With r2SCAN, we obtain for rocksalt SrSe (at the r2SCAN+D4 geometry) a high-frequency dielectric constant of 4.70. In experiments on it, the electronic permittivity is 4.24. With revPBE+D3, we obtain for Si (remark: D3 may have made this false) a high-frequency dielectric constant of 12.7. Measurements on Si (Fd-3m) find an electronic permittivity of 12. With HSEsol, we obtain for danburite (CaSi2B2O8) a high-frequency dielectric constant of 2.65. Calculations on BeAlSiO4(OH) [P2_1/c] with HSEsol yield a high-frequency dielectric constant of 2.72. Calculations on BiTeI [P3m1] with PBEsol yield a high-frequency dielectric constant of 12.6. Experiment gives it an electronic permittivity of 19 (in the basal plane). Calculations on double perovskite Ca2AlNbO6 with LDA yield a high-frequency dielectric constant of 4.62. With HSEsol, we obtain for kotoite (Mg3(BO3)2) a high-frequency dielectric constant of 2.73. Calculations on galena (PbS) (at the r2SCAN+rVV10 geometry) with PBEsol (remark: on the structure from r²SCAN+rVV10) yield a high-frequency dielectric constant of 18.7. Experiment gives it an electronic permittivity of 17.2 (298 K). With r2SCANh, we obtain for PbO [P4/nmm] a high-frequency dielectric constant of 5.24. With LDA, we obtain for NiWO4 [P2/c] a high-frequency dielectric constant of 14.2. With revPBE+D3, we obtain for wurtzite BeO a high-frequency dielectric constant of 3.08. Measurements on BeO (P63mc) find an electronic permittivity of 3 (optical dielectric constant). With BLYP, we obtain for zinc-blende ZnSe [F-43m] a high-frequency dielectric constant of 7.72. When it is measured, the electronic permittivity is 6.